| Crystal | Space group | System | Functional | Remark | Result | measured |
|---|---|---|---|---|---|---|
| Ca3Ga3TaSi2O14 | P321 | - | SCAN | - | bulk modulus 116 GPa | - |
| tetragonal CeCoIn<sub>5</sub> | P4/mmm, no. 123 | - | HSE06 | - | formation energy -0.33 eV per atom | - |
| mullite-type Bi<sub>2</sub>Ga<sub>4</sub>O<sub>9</sub> | - | - | SCAN | - | volume 13.0 Å³ per atom | volume 11.97 Å³/atom (293 K, diffraction) |
| cubic Cu<sub>12</sub>Sb<sub>4</sub>S<sub>13</sub> | I-43m, no. 217 | - | HSE06, corrected for spin-orbit coupling | - | formation energy -0.31 eV per atom | formation enthalpy -929 kJ/mol (at 298 K, by electromotive force measurements) |
| cubic OsSe<sub>2</sub> | Pa-3, no. 205 | - | HSE06 | - | volume 17.5 Å³ per atom | volume 17.52 Å³/atom (diffraction) |
| wolframite-type MgWO<sub>4</sub> | P2/c, no. 13 | - | LAK | - | isotropic shear modulus 62.9 GPa; isotropic Young's modulus 166 GPa; isotropic Poisson's ratio 0.319; elastic constant C11 239 GPa; elastic constant C12 102 GPa; elastic constant C13 105 GPa | - |
| yellow-phase CsPbI<sub>3</sub> | - | - | r2SCAN+D4 | - | volume 45.6 Å³ per atom | volume 47.46 Å³/atom (295 K, diffraction) |
| orpiment (As<sub>2</sub>S<sub>3</sub>) | P2<sub>1</sub>/c, no. 14 | - | PBEsol | - | theoretical band gap 1.49 eV | band gap 2.5 eV (monoclinic) |
| tetragonal Zr<sub>2</sub>Ag | I4/mmm, no. 139 | - | HSE06+D3 | - | lattice constant a 3.203 Å; lattice constant c 11.823 Å | a = 3.253 Å (C11b) |
| IrSb3 | Im-3 | - | rVV10 | - | theoretical band gap 0.00 eV | - |
| monoclinic MoF<sub>5</sub> | C2/m, no. 12 | - | SCAN | - | spin moment of Mo 0.47 μB | - |
| B1 RbF | - | - | rev-vdW-DF2 | - | volume 22.5 Å³ per atom | volume 22.43 Å³/atom (diffraction) |
| perovskite PrScO<sub>3</sub> | - | - | PBEsol | - | volume 12.9 Å³ per atom | volume 13.01 Å³/atom (298 K, diffraction) |
| CsTmCdTe3 | Cmcm | - | vdW-DF2 | - | formation energy -1.09 eV per atom | - |
| monoclinic Na<sub>2</sub>Ti<sub>3</sub>O<sub>7</sub> | P2<sub>1</sub>/m, no. 11 | - | vdW-DF-cx | - | theoretical least direct gap 3.17 eV | optical gap 3.7 eV (pristine, undoped, UV-vis diffuse reflectance) |
| cubic Tl<sub>2</sub>Cd<sub>2</sub>(SO<sub>4</sub>)<sub>3</sub> | P2<sub>1</sub>3, no. 198 | - | MS2 | - | volume 14.8 Å³ per atom | volume 14.89 Å³/atom (295 K, diffraction) |
| trigonal Pb<sub>5</sub>Ge<sub>3</sub>O<sub>11</sub> | P3, no. 143 | - | HSEsol | - | theoretical band gap 3.51 eV | band gap 3.2 eV (single crystal, approximate) |
| tetragonal RhGa<sub>3</sub> | P4<sub>2</sub>/mnm, no. 136 | - | r2SCAN+D4 | - | volume 17.0 Å³ per atom | RhGa3 (Cmc21): volume 15.56 Å³/atom (diffraction) |
| orthorhombic CdSb | Pbca, no. 61 | on the r2SCAN+rVV10 structure | r2SCAN0 | - | theoretical least direct gap 1.55 eV | - |
| Ruddlesden-Popper Sr<sub>2</sub>TiO<sub>4</sub> | I4/mmm, no. 139 | - | BEEF-vdW | without LO-TO splitting | highest zone-center phonon 532 cm⁻¹ | highest zone-centre phonon 578 cm⁻¹ (powder, Raman) |
| cubic perovskite KMnF<sub>3</sub> | - | - | r2SCAN+D3 | - | formation energy -3.02 eV per atom | - |
| hauerite (MnS<sub>2</sub>) | Pa-3, no. 205 | - | vdW-DF2 | - | elastic constant C33 90.1 GPa; elastic constant C44 32.9 GPa; elastic constant C66 32.9 GPa | - |
| cubic perovskite BaZrO<sub>3</sub> | - | - | HSE06 | - | theoretical band gap 4.71 eV | band gap 5.3 eV (cubic perovskite) |
| 1T-SnSe<sub>2</sub> | P-3m1, no. 164 | - | PBEsol | - | lattice constant a 3.819 Å; lattice constant c 6.149 Å | a = 3.811 Å (CdI2 type (C6)) |
| perovskite KNiF3 | Pm-3m | - | vdW-DF3-opt2 | in its own antiferromagnetic order | magnetic moment 0.00 μB per atom | - |
| orthorhombic LaNiC<sub>2</sub> | Amm2, no. 38 | - | rVV10 | - | longitudinal speed of sound 5.93 km/s; transverse speed of sound 3.38 km/s; Debye temperature 457 K | Debye temperature 450 K (orthorhombic Amm2, ceramic, calorimetric, specific heat) |
| cubic ScF<sub>3</sub> | Pm-3m, no. 221 | - | HSE06+D3 | - | electronic permittivity 2.02 | - |
| orthorhombic RuGa<sub>2</sub> | Fddd, no. 70 | - | revPBE+D3 | - | volume 13.8 Å³ per atom | - |
| rock-salt EuSe | - | - | optB86b-vdW | - | isotropic shear modulus 34.6 GPa; isotropic Young's modulus 83.9 GPa; isotropic Poisson's ratio 0.215; elastic constant C11 134 GPa; elastic constant C12 6.8 GPa; elastic constant C13 6.8 GPa | C11 116 GPa (cubic, 77 K), C12 12 GPa (cubic, 77 K) |
| tetragonal LaCuOTe | P4/nmm, no. 129 | - | AM05 | - | lattice constant a 4.135 Å; lattice constant c 9.220 Å | a = 4.178 Å (single crystal, 153 K, single-crystal X-ray diffraction) |
| anosovite-type Ta<sub>3</sub>N<sub>5</sub> | - | - | RPBE | - | highest phonon at Γ with LO-TO splitting 903 cm⁻¹ | - |
| Y3Sc2Al3O12 | Ia-3d | - | PBE+D3 | - | formation energy -3.47 eV per atom | - |